## CsPdCl₃ (No. 72)
r²SCAN+rVV10 results
bulk elastic modulus: 17 GPa

## Cs₃AgPb₂Br₉ (No. 164)
r²SCAN+rVV10 results
volume per atom: 36.6 A^3/atom

## YZn10Ga2 (Fmmm)
DFT-r2SCAN results
ρλ figure of merit along the worst transport axis: 17.6 ×10⁻¹⁶ Ω m²

## YbCoGaO₄ (No. 160)
r²SCAN+U results
Yb spin moment magnitude (with SOC): 0.83 Bohr magnetons
Co spin moment magnitude (with SOC): 2.51 Bohr magnetons

## Ce₂Rh₃Be (No. 166)
DFT-r2SCAN results
nearest-neighbour bond length d(Rh–Be): 2.47 Å
nearest-neighbour bond length d(Ce–Rh): 2.78 Å

## ordered Hf₀.₅Zr₀.₅Ni₂In (No. 187)
DFT-r2SCAN results
minimum Ni–Ni interatomic distance: 2.50 Å
nearest-neighbour bond length d(Ni–In): 2.57 Å
nearest-neighbour bond length d(Hf–Ni): 2.71 Å
nearest-neighbour bond length d(Zr–Ni): 2.74 Å

## ZrCo (No. 62)
DFT-r2SCAN results
remark: metallic, and in good metals electrons carry most of the heat
Pugh's ratio B/G: 2.65
speed of longitudinal sound waves: 4.89 km s⁻¹
shear wave velocity: 2.45 km s⁻¹
average speed of sound: 2.75 km s⁻¹
Debye temperature T_D: 323 K
κ_min: 0.85 W/(m K)
expt.: ZrCo (Pm-3m): Debye temperature 347 K (polycrystal, from elastic constants, from ultrasonic elastic moduli at 3 K)

## KPb2CeBr8 (P2/m)
r²SCAN+U results
ΔH_f: -1.59 eV atom⁻¹